{"formula": "ordered Ga1.5Al0.5O3", "sg": "R3, rhombohedral", "xc": "DFT (PBEsol)", "atomic volume [A^3/atom]": 9.4}
{"formula": "ordered InP0.5Sb0.5", "sg": "P3m1, trigonal", "xc": "PBE+D3(BJ)", "softest optical mode frequency at q = 0 (negative if unstable) [cm⁻¹]": 32.53}
{"formula": "Lu2NAs", "sg": "P3m1, trigonal", "xc": "DFT (r2SCAN)", "conduction-band effective mass [m_e]": 0.29}
{"formula": "BaCoPtAs2", "sg": "I-4m2", "xc": "DFT (PBEsol)", "remark": "not the ground state", "total magnetic moment per atom [Bohr magnetons per atom]": 0.23}
{"formula": "Cd3SeTe2", "sg": "Cm, monoclinic", "case": "Cm order with 44% unlike pairs", "xc": "PBE+D3", "calculated E_gap [eV]": 0.38}
{"formula": "fluorite-type PtAl2", "sg": "Fm-3m", "xc": "PET-OMAD-S (machine-learned potential)", "GH [GPa]": 45.35, "Hill-averaged Young's modulus [GPa]": 122.2, "elastic stiffness c11 [GPa]": 181.5, "elastic stiffness c12 [GPa]": 108.9, "elastic stiffness c44 [GPa]": 52.62, "Voigt-Reuss-Hill Poisson ratio ν_VRH": 0.347}
{"formula": "KNiAsO4", "sg": "R-3, rhombohedral", "xc": "PBE+U", "cell length a [Å]": 5.064, "cell length c [Å]": 28.95, "expt.": "a = 4.972, c = 28.526 Å"}
{"formula": "TiWN2", "sg": "P3m1, trigonal", "xc": "DFT (PBEsol)", "atomic volume [A^3/atom]": 11.6}
{"formula": "ordered PbZr0.5Ti0.5O3", "sg": "Imm2, orthorhombic", "xc": "B3LYP", "calculated E_gap [eV]": 4.14}
{"formula": "LaNaOS", "sg": "P4/nmm, tetragonal", "case": "on the lattice of LaAgOS", "xc": "DFT (PBEsol)", "calculated E_gap [eV]": 3.16}
{"formula": "SrHfSi3O9", "sg": "P-6c2, hexagonal", "xc": "BLYP", "atomic volume [A^3/atom]": 14.3}
{"formula": "L12 Ni3Pt", "xc": "DFT (PBE)", "bulk modulus B [GPa]": 204}
{"formula": "willemite-II Si3N4", "sg": "I-43d", "case": "at 8 GPa", "xc": "DFT (PBEsol)", "cell length a [Å]": 6.395, "density [g/cm³]": 3.563, "mean nearest-neighbor separation [Å]": 1.732, "smallest first-neighbour distance of nitrogen [Å]": 1.732, "largest N–ligand distance in the first coordination shell [Å]": 1.732, "(V − V0)/V0 [%]": -2.873, "expt.": "Si3N4 (β, P63/m) at ambient pressure: density = 3.196 g/cm³ (powder, X-ray density, X-ray diffraction)"}
{"formula": "Hf2TaNbC4", "sg": "Imma", "case": "Imma order with 62% unlike pairs", "xc": "DFT (PBE)", "density [g/cm³]": 11.91, "mean nearest-neighbor separation [Å]": 2.264, "cell length a [Å]": 6.440, "unit cell dimension b [Å]": 9.117, "cell length c [Å]": 6.448}
{"formula": "Ba2MnGe2O7", "sg": "P-421m", "xc": "DFT (r2SCAN)", "largest local spin magnetic moment μ_spin [μ_B]": 4.490}
{"formula": "MgCd2ZnO4", "sg": "Pm", "case": "+5.4% shear strain between [100] and [010]", "xc": "DFT (r2SCAN)", "strain energy Es [meV/atom]": 3.573, "tangential stress [GPa]": 1.513}
{"formula": "PbSnSeTe", "sg": "P4/mmm, tetragonal", "case": "+3% biaxial strain in the (001) plane", "xc": "DFT (PBE)", "cell length a [Å]": 4.616, "cell length c [Å]": 6.274, "density [g/cm³]": 6.613, "mean nearest-neighbor separation [Å]": 3.137, "smallest first-neighbour distance of tellurium [Å]": 3.137, "largest Te–ligand distance in the first coordination shell [Å]": 3.264}
{"formula": "HfPtSi", "sg": "Pnma, orthorhombic", "case": "+1% biaxial strain in the (001) plane", "xc": "DFT (PBEsol)", "largest Pt–ligand distance in the first coordination shell [Å]": 3.081, "εzz (z normal to the (001) plane) [%]": -0.688}
{"formula": "HfZn2Ga", "sg": "P4/mmm, tetragonal", "xc": "DFT (PBEsol)", "atomic volume [A^3/atom]": 15.7}
{"formula": "TiWC2", "sg": "Pmm2, orthorhombic", "xc": "LAK", "density of states within about 0.2 eV of the Fermi energy [states/eV per atom]": 0.665, "avg. Fermi velocity vF [10⁵ m/s]": 2.849}
{"formula": "ScAgSn", "sg": "P-62m, hexagonal", "xc": "DFT (PBEsol)", "atomic volume [A^3/atom]": 20.7, "expt.": "volume = 20.94 Å³/atom (293 K, diffraction)"}
{"formula": "Cs2Mn3PbF12", "sg": "R-3m", "xc": "PBE+U", "largest local spin magnetic moment μ_spin [μ_B]": 4.190}
{"formula": "MgCdZn4O6", "sg": "P3m1, trigonal", "case": "+1.5% uniaxial strain along [1-100]", "xc": "DFT (PBEsol)", "atomic volume [A^3/atom]": 12.6}
{"formula": "Zr2Si3C3Sn2", "sg": "R3m, rhombohedral", "xc": "PET-OMat-S (machine-learned potential)", "atomic volume [A^3/atom]": 16.7}
{"formula": "CoCu2Al", "sg": "P3m1, trigonal", "case": "at 10 GPa", "xc": "EAM (force field)", "atomic volume [A^3/atom]": 11.6}
{"formula": "TiNiSi4", "sg": "P4/mmm, tetragonal", "case": "on the lattice of CoNiSi4", "xc": "DFT-LDA", "density of states within about 0.2 eV of the Fermi energy [states/eV per atom]": 0.363}
{"formula": "perovskite-type RbNbO3", "sg": "Amm2, orthorhombic", "xc": "GW (G0W0 from PBE)", "calculated smallest direct gap [eV]": 4.372}
{"formula": "HfTa2C2Si", "sg": "P3m1, trigonal", "xc": "PET-OMat-S (machine-learned potential)", "softest optical mode frequency at q = 0 (negative if unstable) [cm⁻¹]": 79.32}
{"formula": "ScInGa2Se6", "sg": "P-3m1, trigonal", "xc": "DFT (PBE)", "remark": "without LO-TO splitting", "ω_max(Γ) [cm⁻¹]": 235}
{"formula": "ordered Ga0.2Al0.8As", "sg": "Cm, monoclinic", "case": "-3% uniaxial strain along [001]", "xc": "GFN1-xTB (tight binding)", "atomic volume [A^3/atom]": 21.8}
{"formula": "Sn4S5Se3", "sg": "Pm", "case": "Pm order with 46% unlike pairs", "xc": "HSEsol", "calculated smallest direct gap [eV]": 1.542, "expt.": "SnS1.25Se0.75 (alloy, P-3m1): optical gap = 1.71 eV (300 K, piezoreflectance)"}
{"formula": "In", "sg": "Pm-3m, cubic", "xc": "DFT (r2SCAN)", "remark": "doubtful", "avg. Fermi velocity vF [10⁵ m/s]": 13.75}